formula  space group  case  method  remark  result  experimental value
MgRh₃B  P6₃/mmc  -  PBEsol  without LO-TO splitting  highest zone-center phonon 653 cm-1  -
HfTi₃C₂  Pm  -  N12  -  formation energy -0.67 eV/atom  -
LiBaN  P4₂/mmc  -  PET-MAD-S 1.6 (machine-learned potential)  -  elastic constant C44 12.85 GPa; Poisson's ratio (Hill average) 0.341; longitudinal speed of sound in a polycrystal 4.134 km/s; transverse speed of sound in a polycrystal 2.033 km/s; elastic Debye temperature 248.4 K  -
NiCu  I41/amd  on the lattice of AuCu  PBEsol+SOC  -  density of states within about 0.2 eV of the Fermi level 1.628 states/eV per atom; largest spin moment on one atom 0.422 μB; largest orbital moment on one atom, in size 0.074 μB  -
Zn₅Se₄Te  I4̄m2  +1% (100) biaxial strain  HSE06  -  theoretical band gap 1.86 eV  -
Mg₆InAl  P4/mmm  -  PBEsol  -  bulk modulus 44 GPa  -
BaHfAs2O8  C2/m  at 16 GPa  PBEsol  without LO-TO splitting  highest zone-center phonon 940 cm-1  -
Ca₄BiTe₂Br  I4/mmm  at 1.5 gigapascals  LDA  -  lowest optical phonon at the zone centre (negative if imaginary) 52.99 cm⁻¹  -
Hf₂Ti₂CN  Pm  -  PBEsol  -  resistivity at 300 K 26.3 μΩ cm  -
zircon-type BNbO₄  -  -  r²SCAN  -  formation energy -2.85 eV/atom  -
MgTe  R-3m  -2% uniaxial strain along [11-20]  r²SCAN+D4  -  volume 33.2 Å³/atom  unstrained MgTe (P63mc): volume = 33.00 Å³/atom (diffraction)
Zn₃SSe₂  Imm2  -  r²SCAN+SOC  -  theoretical band gap 1.99 eV  -
BiScS₃  P2₁/m  -  PET-OMAD-S (machine-learned potential)  -  bulk modulus 32 GPa  -
Be₆S₅O  P31m  -0.8% (0001) biaxial strain  HSE06+BSE  -  refractive index at 589 nm with excitons 2.431  -
MoAu3  R-3m  -  MACE-MPA-0 (machine-learned potential)  without LO-TO splitting  highest zone-center phonon 162 cm-1  -
BaMgIn₂  Fm3̄m  -  r²SCANh  -  volume 30.1 Å³/atom  -
IrSnSe4  C2/m  -1.6% biaxial strain in the (100) plane  vdW-DF-cx  -  density of states within about 0.2 eV of the Fermi level 0.639 states/eV per atom; energy relative to the unstrained cell 5.621 meV/atom; mean in-plane stress, positive in tension -2.291 GPa  -
CsPtO₆I  P312  -  mTASK  -  electron effective mass 1.63 m_e  -
Mg2ZrTi3O10  Cm  -  PBEsol  -  transverse speed of sound in a polycrystal 4.190 km/s; elastic Debye temperature 613.0 K  -
Cs₄TlBr₅  I4  -0.5% (001) biaxial strain  r²SCAN  -  static dielectric constant 7.3  -
Hf6Mn3Ni2Ir  Immm  -  r²SCAN  -  formation energy -0.32 eV/atom  -
NaAsSe2  R-3m  -  PBEsol  doubtful  hole mass (harmonic mean over directions) 0.647 m_e  -
NbPd2  Immm  at 4 GPa  r²SCAN  -  lattice constant a 2.805 Å; lattice constant b 3.912 Å; lattice constant c 8.360 Å; density 11.07 g/cm³; mean distance to the nearest neighbour 2.781 Å; shortest distance from Pd to its first shell of neighbours 2.781 Å  -
Nb₂CrMn  Fm3̄m  uniaxial strain ∥ [001]: +1%  SCAN+rVV10  -  density of states within about 0.2 eV of the Fermi level 0.821 states/eV per atom; mean Fermi velocity 4.134 10⁵ m/s; energy relative to the unstrained cell 1.465 meV/atom; uniaxial stress, positive in tension 3.381 GPa  -